{"formula": "Br2O6Sb4Sr", "sg": "I4/mmm", "case": "+0.75% (001) biaxial strain", "xc": "HISS+SOC", "theoretical electronic band gap [eV]": 1.4}
{"formula": "Cl6KMnNa", "sg": "P312", "xc": "GGA-PBEsol", "remark": "doubtful", "CBM effective mass [m_0]": 3.51}
{"formula": "ZnSb2O6 (zinc antimonate)", "sg": "C2/m", "case": "at 5 GPa", "xc": "r²SCAN", "volume [Å³ per atom]": 12, "measured": "ZnSb2O6 (P42/mnm) at ambient pressure: volume 11.19 Å³/atom (diffraction)"}
{"formula": "Hf2Se10Sn2Zr", "sg": "P-3m1", "case": "+2% (0001) biaxial strain", "xc": "HSE06+D3", "length of lattice vector a [angstrom]": 3.850, "cell parameter along the c axis [angstrom]": 31.42, "density ρ [g/cm3]": 6.074, "mean distance to the closest neighbouring atom [angstrom]": 2.697, "d_min(Hf–first shell) [angstrom]": 2.685, "maximum first-shell bond length around hafnium [angstrom]": 2.686}
{"formula": "LaTiO3 (lanthanum titanium trioxide)", "sg": "P3m1", "xc": "revTPSS", "theoretical electronic band gap [eV]": 0.0, "measured": "LaTiO3 (perovskite): band gap 0.2 eV (Mott insulator)"}
{"formula": "Fe12NiPd3", "sg": "Pm-3m", "xc": "LDA", "net magnetic moment μ [μ_B/atom]": 2.2}
{"formula": "Ga3SSe2", "sg": "P3m1", "case": "at 3 GPa", "xc": "M08-SO", "theoretical smallest valence-to-conduction band gap at the same k-point [eV]": 4.029}
{"formula": "C6SiSn", "sg": "Amm2", "case": "uniaxial strain ∥ [010]: -2%", "xc": "rev-vdW-DF2", "remark": "doubtful: the k-mesh, or the interpolation on it, may be too coarse", "R(589 nm) [%]": 20.28, "n at 589 nm": 2.276, "optical extinction coefficient at a wavelength of 589 nm": 0.829}
{"formula": "C2GeSi3", "sg": "C222", "case": "at 3 GPa", "xc": "r²SCAN", "maximum first-shell bond length around germanium [angstrom]": 2.252, "volumetric strain [%]": -1.912}
{"formula": "CoFe3MnNi", "sg": "P4mm", "xc": "PET-OMat-S (machine-learned potential)", "formation energy per atom [eV atom⁻¹]": 0.0}
{"formula": "MgSnN2 (magnesium tin nitride)", "sg": "R-3m", "xc": "B1WC", "volume [Å³ per atom]": 11}
{"formula": "MoPReSb3", "sg": "Cm", "xc": "MACE-MPA-0 (machine-learned potential)", "formation energy per atom [eV atom⁻¹]": 0.0}
{"formula": "Fe5Pt3", "sg": "I4/mmm", "xc": "r²SCAN", "net magnetic moment μ [μ_B/atom]": 2.0}
{"formula": "AlGaP2", "sg": "P3m1", "case": "+1% (0001) biaxial strain", "xc": "PET-MAD-S 1.6 (machine-learned potential)", "strain-induced change in total energy [meV/atom]": 2.380, "mean in-plane stress (negative in compression) [GPa]": 1.838}
{"formula": "CdPb5SeTe5", "sg": "P3m1", "xc": "TPSSh", "theoretical electronic band gap [eV]": 1.0}
{"formula": "Cl5Na2Ni", "sg": "I4mm", "xc": "HSE", "remark": "doubtful: it relaxed to a cell whose proportions differ from the given one's by over 8%", "theoretical electronic band gap [eV]": 1.6}